Simulation summary

Compound & Symmetry & Functional & Result & expt. \\
\hline
scheelite-type AgTcO4 & I41/a & r²SCAN & a-axis length 5.292 Å; cell parameter along the c axis 11.59 Å; calculated density 5.519 g cm⁻³; mean nearest-neighbour distance 1.854 Å; smallest first-neighbour distance of silver 2.497 Å; largest Ag–ligand distance in the first coordination shell 2.578 Å & a = 5.303, c = 11.81 Å (100 K, diffraction) \\
trigonal Ti$_{2}$HfSi$_{3}$C$_{6}$ & P31m & GGA-PBE & a-axis length 5.695 Å; cell parameter along the c axis 5.232 Å; calculated density 4.865 g cm⁻³; mean nearest-neighbour distance 1.936 Å & - \\
MgGdPb & Pnma & PBE+U & a-axis length 7.690 Å; b-axis lattice constant 4.612 Å; cell parameter along the c axis 9.200 Å & - \\
cubic RbSnBr$_{3}$ (rubidium tin bromide) & Pm$\bar{3}$m & GGA-PBE & a-axis length 5.879 Å; calculated density 3.627 g cm⁻³; mean nearest-neighbour distance 3.183 Å; smallest first-neighbour distance of rubidium 4.157 Å; largest Rb–ligand distance in the first coordination shell 4.157 Å & - \\